Formula & Space group & Case & Theory & Result & expt. \\
\hline
AlCu₂Li₅ & P4̄m2 & ISPIN = 1 & PBE & heat of formation -0.1 eV per atom & - \\
RbFeI4 & P-1 & - & r2SCAN+U+rVV10 & computed smallest valence-to-conduction band separation at the same k-point 0.46 eV & - \\
CrV4O6 & P1 & - & r2SCAN+U & maximum local magnetic moment 2.40 μB; volume magnetization μ_0M 0.00 T; energy advantage of parallel spin alignment over the best alternative arrangement -205.1 meV per magnetic atom & - \\
C₄Cl₆ & R3̄ & - & r2SCAN+rVV10 & lattice energy U_L 71.3 kJ/mol & - \\
AlTlO₂ & Fd3̄m & - & r2SCAN with spin-orbit coupling & VB-edge spin splitting Δ_v from r2SCAN 0.000 meV; r2SCAN Rashba coefficient α_R at the valence band maximum 0.00 eV Å; CB-edge spin splitting Δ_c from r2SCAN 0.000 meV; r²SCAN conduction-band-edge Rashba constant 0.00 eV Å; r2SCAN VBM valley splitting 0.000 meV & - \\
MoHCl₂ & Cmcm & - & r2SCAN+U+rVV10 & net magnetization 0.0 Bohr magnetons per atom & - \\
Co₂TlSbO₆ & P6₃/m & ISPIN = 1 & r2SCAN & computed bandgap 1.9 eV & - \\
FeCuO₂ & Pna2₁ & - & r2SCAN & maximum local magnetic moment 3.47 μB; volume magnetization μ_0M 0.00 T; energy advantage of parallel spin alignment over the best alternative arrangement -282 meV per magnetic atom & FeCuO2 (delafossite, rhombohedral, R-3m): saturation moment per atom 1.25 μB (powder, in a saturating field, 8 K, pulsed-field magnetization); FeCuO2 (R-3m): ordered moment 4.4 μB (for Fe, by neutron diffraction) \\
MnV3(OH)12 & Pc & - & r2SCAN+U+rVV10 & heat of formation -1.5 eV per atom & - \\
CoMnCaGe₂ & P4/mmm & transition: Néel & PBE linear response & θ_CW (linear response) 539 K & - \\
La3Ni7B2 & R-3m & - & r2SCAN & atomic volume 14 A^3/atom & - \\
LiLu3O5 & P-3 & - & HSE06 & heat of formation -3.3 eV per atom & - \\
MnNiGa2 & I4/mmm & - & r2SCAN & maximum local magnetic moment 3.41 μB; volume magnetization μ_0M 0.00 T; absolute spin polarisation at the Fermi level 0.0 %; energy advantage of parallel spin alignment over the best alternative arrangement -165 meV per magnetic atom & - \\
BiPtSr₂ & Cmcm & - & PBE & net magnetization 0.0 Bohr magnetons per atom & - \\
TaVAl & Cmcm & - & r2SCAN & atomic volume 15 A^3/atom & - \\
AcSI & P4/nmm & - & r2SCAN & calculated density 6.30 g cm⁻³; energy above the convex hull of competing phases 8 meV/atom; E_coh per atom 4.84 eV per atom & - \\